[r2SCAN meta-GGA] h-HoMnO3: a-axis lattice constant = 6.081 Å, unit cell dimension c = 11.406 Å; vs experiment: a = 6.134, c = 11.406 Å (hexagonal, polycrystal, 298 K, X-ray diffraction)
[r²SCAN0] SrZrO3 in Pnma, on the r2SCAN structure: calculated E_gap = 6.5 eV
[LAK] alpha-NaSbS2, r2SCAN-optimized structure: calculated E_gap = 1.4 eV; vs experiment: band gap = 1.73 eV (monoclinic, powder, 300 K, UV-Vis diffuse reflectance)
[r²SCAN+rVV10] SrCd2Sb2 in P-3m1: cell volume per atom = 30 Å3/atom; vs experiment: volume = 30.04 Å³/atom (diffraction)